formula & space group & case & functional & remark & result & experiment \\
\hline
TiV$_3$Co$_2$Pd$_2$Si$_4$ & #6 & - & SevenNet-l3i5 (machine-learned potential) & - & atomic volume 13.3 Å³ per atom & - \\
bcc columbium & - & - & DFT (PBE) & - & a-axis lattice constant 3.309 Å; theoretical density 8.514 g/cm3; average nearest-neighbor distance 2.866 Å; mean Nb–neighbor distance (8 nearest neighbors) 2.866 Å & a = 3.3 Å (body-centred cubic, 300 K, X-ray diffraction), density 8.57 g/cm³ (bc cubic, 293 K) \\
SiCO$_4$ & #1 & - & DFT (PBE) & doubtful & directional harmonic mean hole mass ⟨1/m$_h$*⟩⁻¹ 4.043 m0 & - \\
ilmenite-type LiNbO3 & R-3 & (10-11) surface, 17.3 Å film & DFT (PBE) & - & γ$_{surf}$ 0.63 J/m^2 & - \\
(001)-oriented MoCrSiGe surface & #4 & film thickness 4.8 Å & DFT (PBE) & - & average nearest-neighbor distance 2.437 Å; film thickness (nucleus to nucleus) 3.041 Å; smallest interatomic separation 2.399 Å & - \\
Sn3SiGe4 & P-43m & - & PET-OMAD-S (machine-learned potential) & - & atomic volume 26.5 Å³ per atom & - \\
beta-trigermanium tetranitride & - & neutral germanium vacancy, supercell of 28 atoms & DFT (PBE) & doubtful & maximum site-projected spin moment 0.667 μB & - \\
tetragonal silicon(IV) sulfide & - & - & r2SCAN meta-GGA & - & heat of formation -0.77 eV/atom & SiS2 (Ibam): formation enthalpy -250.6 kJ/mol (298 K) \\
GaAlN$_2$ & #26 & substitutional germanium on the gallium site, 1/8 substitution & RPBE & doubtful: it includes the strain energy of another functional's geometry & substitution energy E$_{sub}$ 2.85 eV & - \\
Mg2TiGeO6 & R3 & neutral O vacancy (site 1 of 2), 40-atom cell, from the pure elements & r2SCAN meta-GGA & doubtful: it includes the strain energy of another functional's geometry & E$_f$ 4.99 eV & - \\
Hf2SSe2Te & - & Nb substituting for Hf (next to 2 S, 2 Se and 2 Te) in a sheet, 12.5% Nb & DFT (PBEsol) & doubtful & WF 4.94 eV & - \\
K$_2$PdCl$_6$ (dipotassium hexachloropalladate) & #225 & (111) slab, film thickness 11.5 Å & r2SCAN meta-GGA & - & E$_{vac}$ − E$_{CBM}$ 5.67 eV & - \\
Bi$_2$O$_2$Se (bismuth oxyselenide) & #139 & (101) slab, film thickness 11.1 Å & PBE0@PBE & - & calculated band gap 2.77 eV & - \\
(010)-oriented AlGaAs$_2$ surface & #8 & film thickness 9.9 Å & PBE+D3(BJ) & - & E$_{vac}$ − E$_{CBM}$ 3.72 eV & - \\
Pb$_2$TeS & #166 & - & r2SCAN meta-GGA & doubtful: it includes the strain energy of another functional's geometry & heat of formation -0.58 eV/atom & - \\
tetradymite-type Bi$_2$Se$_2$Te & - & nanosheet, layer count 2 & DFT-LDA & - & E$_{vac}$ − E$_{VBM}$ 5.73 eV & - \\